DFT results

Mo2S3Se (P3m1), +2.4% shear strain between [11-20] and [0001] / GFN1-xTB (tight binding) (remark: doubtful: it relaxed to a cell whose proportions differ from the given one's by over 8%; without LO-TO splitting) / ω$_{max}$(Γ): 398 1/cm
GaAl3N4 (P-43m), at 16 GPa / LDA (remark: without LO-TO splitting) / ω$_{max}$(Γ): 776 1/cm
α-Ga / GGA-PBEsol (remark: without LO-TO splitting) / ω$_{max}$(Γ): 240 1/cm [expt.: highest zone-centre phonon = 246 cm⁻¹ (Raman scattering)]
cubic K$_3$Sb (#225), at p = 2 GPa / r²SCAN (remark: without LO-TO splitting) / ω$_{max}$(Γ): 133 1/cm
GaSe, 2D slab / CHGNet 0.3.0 (machine-learned potential) (remark: without LO-TO splitting) / ω$_{max}$(Γ): 179 1/cm
cubic K$_2$TeCl$_6$ / GGA-PBEsol (remark: without LO-TO splitting) / ω$_{max}$(Γ): 295 1/cm [expt.: K2TeCl6 (phase not stated): highest zone-centre phonon = 301 cm⁻¹ (Raman-active A1g Te-Cl stretch, IR and Raman)]
ordered CdS$_{0.5}$Se$_{0.5}$ (#156), (11-20)-plane biaxial strain: +1.5% / GGA-PBEsol (remark: without LO-TO splitting) / ω$_{max}$(Γ): 257 1/cm
ordered Ge$_{0.375}$Si$_{0.625}$ (#25), (001)-plane biaxial strain: +1.5% / GFN1-xTB (tight binding) (remark: without LO-TO splitting) / ω$_{max}$(Γ): 421 1/cm
ordered Ga$_{0.5}$Al$_{0.5}$P (#115) / GGA-PBE (remark: without LO-TO splitting) / ω$_{max}$(Γ): 423 1/cm
K$_3$ClI$_2$ (#164), +2.4% (11-20) biaxial strain, out-of-plane dimension fixed / GGA-PBEsol (remark: without LO-TO splitting) / ω$_{max}$(Γ): 143 1/cm
ordered Cd$_{0.5}$Hg$_{0.5}$S (#115), +4.5% shear deformation between [110] and [001] / Stillinger-Weber (force field) (remark: without LO-TO splitting) / ω$_{max}$(Γ): 368 1/cm
ordered Si$_{0.5}$Sn$_{0.5}$ (#69), (010)-plane biaxial strain: -2.4% / rSCAN (remark: without LO-TO splitting) / ω$_{max}$(Γ): 448 1/cm
ordered Mg$_{0.2}$Cd$_{0.4}$Zn$_{0.4}$Te (#160) / MACE-MPA-0 (machine-learned potential) (remark: without LO-TO splitting) / ω$_{max}$(Γ): 257 1/cm
Co2GaAl (P4/mmm) / PET-OMat-S (machine-learned potential) (remark: without LO-TO splitting) / ω$_{max}$(Γ): 348 1/cm
Nb$_2$ScKO$_6$ (#123) / MACE-MPA-0 (machine-learned potential) (remark: without LO-TO splitting) / ω$_{max}$(Γ): 707 1/cm
NiBe$_{12}$ (#139) / r²SCAN (remark: without LO-TO splitting) / ω$_{max}$(Γ): 896 1/cm
tetragonal TiBaO$_3$, +3% (110) biaxial strain, out-of-plane dimension fixed / MACE-MPA-0+D3(BJ) (machine-learned potential) (remark: without LO-TO splitting) / ω$_{max}$(Γ): 575 1/cm [expt.: unstrained TiBaO3 (P4mm): highest zone-centre phonon = 515 cm⁻¹ (single crystal, Raman)]
CuYOS (#25), (001)-plane biaxial strain: +2.4% / MACE-MPA-0 (machine-learned potential) (remark: without LO-TO splitting) / ω$_{max}$(Γ): 362 1/cm
GeSb$_2$Te$_4$, 2D slab / SevenNet-0 (machine-learned potential) (remark: without LO-TO splitting) / ω$_{max}$(Γ): 167 1/cm
HgPbS$_2$ (#166) / MACE-MPA-0 (machine-learned potential) (remark: without LO-TO splitting) / ω$_{max}$(Γ): 221 1/cm
KLuSeTe (Pmm2) / PET-OMat-S (machine-learned potential) (remark: without LO-TO splitting) / ω$_{max}$(Γ): 174 1/cm
Zn$_4$Hg$_2$Se$_3$Te$_3$ (#156), +6.75% shear deformation between [11-20] and [0001] / SevenNet-l3i5 (machine-learned potential) (remark: without LO-TO splitting) / ω$_{max}$(Γ): 191 1/cm
Co$_9$NbTaTi (#38) / SevenNet-0 (machine-learned potential) (remark: without LO-TO splitting) / ω$_{max}$(Γ): 242 1/cm
ZrPbO$_3$ (#38), at p = 1.5 GPa / GGA-PBEsol (remark: without LO-TO splitting) / ω$_{max}$(Γ): 567 1/cm